orthorhombic VMnTlS3 (Cmcm, No. 63) by r2SCAN -> formation energy -0.94 eV/atom
hexagonal NiRbH3 (P63/mmc, No. 194) by r2SCAN -> Ni–H nearest-neighbor distance 1.68 Å, Rb–H nearest-neighbor distance 2.97 Å
Sm4Co3Ga16 (P4/mmm) by r2SCAN -> L* 80, CIELAB a* 0.00, CIE b* 0.00, CIELAB chroma 0.00
monoclinic Sc3Y4S8 (C2/m, No. 12) by r2SCAN -> volume-normalised absorption cross-section of a small spherical particle in water over 400–700 nm 26 μm²/μm³, volume-normalised absorption cross-section of a small spherical particle in water over 700–1350 nm 22 μm²/μm³
tetragonal SnLaO (P4/nmm, No. 129) by HSE06 -> calculated band-gap energy 0.00 eV
Cs2ZrCl6 (Fm-3m) by r²SCAN+rVV10 -> Pugh's ratio B/G 1.89, longitudinal sound velocity 2.77 km/s, shear-wave speed cs 1.54 km/s, Debye-averaged speed of sound 1.72 km/s, Debye temperature 164 K, minimum lattice thermal conductivity κ_min 0.33 W/m·K
YGe2TaO8 (I-4m2) by r2SCAN -> electron density-of-states effective mass 3.6 m_e, effective density of states at the conduction band edge at 300 K 1.7e+20 cm⁻³, splitting between the lowest and second-lowest conduction bands 0.84 eV, mh 3.2 m_e, valence band DOS mass 5.0 m_e, valence band effective density of states Nv at 300 K 2.8e+20 cm⁻³
rhombohedral Ba2PbO6H6 (R-3, No. 148) by r²SCAN+rVV10 -> average volume of barium atoms by Bader partitioning 24.3 Å³, average volume of lead atoms by Bader partitioning 21.7 Å³, average volume of oxygen atoms by Bader partitioning 16.5 Å³, average volume of hydrogen atoms by Bader partitioning 1.9 Å³
rhombohedral Ag8TeBr6 (R-3, No. 148) by r²SCAN+rVV10 -> average volume of silver atoms by Bader partitioning 20.3 Å³, average volume of tellurium atoms by Bader partitioning 29.1 Å³, average volume of bromine atoms by Bader partitioning 29.3 Å³
ZrPTe (P4/nmm) by r²SCAN+rVV10 -> zirconium 4d occupation number per atom 3.1, occupied Zr 4d band centre relative to EF -3.56 eV, phosphorus 3p occupation number per atom 3.4, occupied P 3p band centre relative to EF -4.60 eV, tellurium 5s occupation number per atom 1.8, occupied Te 5s band centre relative to EF -11.77 eV
NaPbTi2O6 (C2/c) by r2SCAN -> EFG Vzz (Ti) 2.52 ×10²¹ V/m², (Vxx − Vyy)/Vzz at the Ti site 0.87, magnitude of e²qQ/h at the Ti site 15.1 MHz, highest-frequency Ti NQR line 2.97 MHz
tetragonal Nb2BaO6 (P4/m, No. 83) by HSE06 -> calculated band-gap energy 3.22 eV; vs experiment: Nb2BaO6 (C2221): band gap = 3.77 eV (powder, diffuse reflectance)